Computed values

We ran GW (G0W0 from PBE) on cubic perovskite CsCdF3 [Pm-3m] and found that its theoretical band gap is 5.90 eV. Experiment gives unstrained CsSnCl1.5Br1.5 (alloy, Pm-3m) a band gap of 2.26 eV (diffuse reflectance). When Sn2Cs2Cl3Br3 [P-4m2] (ε_[100] = +2.4%, uniaxial) is calculated with PBE, the theoretical band gap is 0.79 eV. When Mg2CaSb2 [P-3m1] is calculated with GW (G0W0 from PBE), the theoretical band gap is 1.46 eV. When AlB2N3 [Fmm2] is calculated with HSE06, the theoretical band gap is 3.55 eV. We ran HSEsol on CuLaSrO4 [I4mm] and found that its theoretical band gap is 0.00 eV. When NaCl-type tin arsenide (applied [110]–[001] shear of +2.4%) is calculated with PBE, the theoretical band gap is 0.00 eV. We ran PBE0@PBE on Pb2Cs2Cl5Br [Cmmm] (applied [010]–[100] shear of +3%) and found that its theoretical band gap is 3.23 eV. Experiment gives unstrained GaAs0.5Sb0.5 (alloy, F-43m) a band gap of 0.81 eV. We ran PBE on Ga2AsSb [Pmm2] (-2.4% biaxial strain in the (100) plane) and found that its theoretical band gap is 0.00 eV.